Mo2SSe2Te (P3m1, #156), +6.75% [11-20]/[0001] shear strain
functional: DFT-LDA
remark: without LO-TO splitting
highest optical phonon frequency at Γ: 433 cm^-1

CsCl-type ruthenium monosilicide
functional: GGA-PBEsol
remark: without LO-TO splitting
highest optical phonon frequency at Γ: 238 cm^-1

Ba2SrSO6 (Fm-3m, #225)
functional: PET-MAD-S 1.6 (machine-learned potential)
remark: without LO-TO splitting
highest optical phonon frequency at Γ: 756 cm^-1

1T-tin diselenide (P-3m1, #164)
functional: PBE+D3(BJ)
remark: without LO-TO splitting
highest optical phonon frequency at Γ: 240 cm^-1

MgSc2ZrO6 (P4/mmm)
functional: GGA-PBEsol
remark: without LO-TO splitting
highest optical phonon frequency at Γ: 760 cm^-1

NaAuSe (P63/mmc, #194)
functional: GGA-PBEsol
remark: without LO-TO splitting
highest optical phonon frequency at Γ: 147 cm^-1

CdZnSSe (Pmm2, #25)
functional: r²SCAN
remark: without LO-TO splitting
highest optical phonon frequency at Γ: 269 cm^-1

LiCaIn2 (F-43m)
functional: GGA-PBEsol
remark: without LO-TO splitting
highest optical phonon frequency at Γ: 266 cm^-1

TiSiC2 (P63mc, #186), under uniaxial strain of -3% in the [1-100] direction
functional: SevenNet-l3i5 (machine-learned potential)
remark: without LO-TO splitting
highest optical phonon frequency at Γ: 787 cm^-1

Ga2TeSe (R3m), +1% biaxial strain in the (0001) plane
functional: SevenNet-0+D3(BJ) (machine-learned potential)
remark: without LO-TO splitting
highest optical phonon frequency at Γ: 264 cm^-1

ordered Mg0.5Zn0.5O (P-6m2, #187), (10-10) in-plane biaxial strain of -0.5%
functional: GGA-PBEsol
remark: without LO-TO splitting
highest optical phonon frequency at Γ: 508 cm^-1

BaSrTi2O6 (BST50) (P4/mmm, #123), under uniaxial strain of -0.75% in the [001] direction
functional: rigid-ion Morse (force field)
remark: without LO-TO splitting
highest optical phonon frequency at Γ: 698 cm^-1

CuAsBr4 (C2/m), at 1 GPa
functional: MACE-MPA-0+D3(BJ) (machine-learned potential)
remark: without LO-TO splitting
highest optical phonon frequency at Γ: 223 cm^-1

ordered PdSe0.5Te0.5 (P-6m2, #187), (0001) in-plane biaxial strain of -2%
functional: PET-MAD-S 1.6 (machine-learned potential)
remark: without LO-TO splitting
highest optical phonon frequency at Γ: 144 cm^-1

HgMnS2 (P3m1, #156)
functional: GGA-PBE
remark: not the ground state; without LO-TO splitting
highest optical phonon frequency at Γ: 282 cm^-1

α′-Ag3In (Pm-3m, #221), (111) in-plane biaxial strain of +0.8%
functional: PET-OMAD-S (machine-learned potential)
remark: without LO-TO splitting
highest optical phonon frequency at Γ: 156 cm^-1

ScPb2BiO6 (Fm-3m, #225)
functional: GGA-PBE
remark: without LO-TO splitting
highest optical phonon frequency at Γ: 707 cm^-1

TiSnS4 (P-3m1, #164)
functional: optB88-vdW
remark: without LO-TO splitting
highest optical phonon frequency at Γ: 354 cm^-1

Ba2SrHf3O9 (P4/mmm)
functional: MACE-MPA-0 (machine-learned potential)
remark: without LO-TO splitting
highest optical phonon frequency at Γ: 785 cm^-1

Mg2Cd2TeSe3 (R3m), on the lattice of Mg2Zn2TeSe3
functional: GGA-PBEsol
remark: without LO-TO splitting
highest optical phonon frequency at Γ: 363 cm^-1

Zr3GeO8 (C2/m, #12)
functional: GGA-PBE
remark: without LO-TO splitting
highest optical phonon frequency at Γ: 752 cm^-1

InP (indium phosphide)
functional: GGA-PBEsol
remark: without LO-TO splitting
highest optical phonon frequency at Γ: 295 cm^-1
observed: highest zone-centre phonon 306.9 cm⁻¹ (zinc blende (B3), confocal micro-Raman)

Bi2In2As3Br3, sheet
functional: rVV10
remark: without LO-TO splitting
highest optical phonon frequency at Γ: 211 cm^-1

wurtzite Si0.5Ge0.5
functional: Tersoff (force field)
remark: without LO-TO splitting
highest optical phonon frequency at Γ: 447 cm^-1
observed: Si0.5Ge0.5 (diamond-type random alloy, Fd-3m): highest zone-centre phonon 490 cm⁻¹ (film, 300 K, Raman scattering)

Nb2O5 (Pmmn)
functional: r2SCAN+rVV10
remark: without LO-TO splitting
highest optical phonon frequency at Γ: 984 cm^-1
observed: Nb2O5 (H, P2/m): highest zone-centre phonon 995 cm⁻¹ (298 K)

NaGe2 (P-3m1), on the lattice of SrGe2
functional: PET-OMAD-S (machine-learned potential)
remark: without LO-TO splitting
highest optical phonon frequency at Γ: 229 cm^-1

BiGaO3 (R-3c, #167)
functional: PBE+D3
remark: without LO-TO splitting
highest optical phonon frequency at Γ: 665 cm^-1

KGdCo2O6 (P4/mmm)
functional: MACE-MPA-0 (machine-learned potential)
remark: without LO-TO splitting
highest optical phonon frequency at Γ: 496 cm^-1

ordered GaP0.5As0.5 (P-4m2, #115), cell parameters taken from In2PAs
functional: GFN1-xTB (tight binding)
remark: without LO-TO splitting
highest optical phonon frequency at Γ: 231 cm^-1

zinc-blende GaP (F-43m)
functional: GGA-PBEsol
remark: without LO-TO splitting
highest optical phonon frequency at Γ: 357 cm^-1
observed: highest zone-centre phonon 367 cm⁻¹ (zinc blende, Raman spectroscopy)

Y2Se2HI (Pmm2, #25)
functional: PET-MAD-S 1.6 (machine-learned potential)
remark: without LO-TO splitting
highest optical phonon frequency at Γ: 1262 cm^-1

InF3 (indium fluoride) (Pm-3m, #221), cell parameters taken from ScF3
functional: CHGNet 0.3.0+D3(BJ) (machine-learned potential)
remark: without LO-TO splitting
highest optical phonon frequency at Γ: 584 cm^-1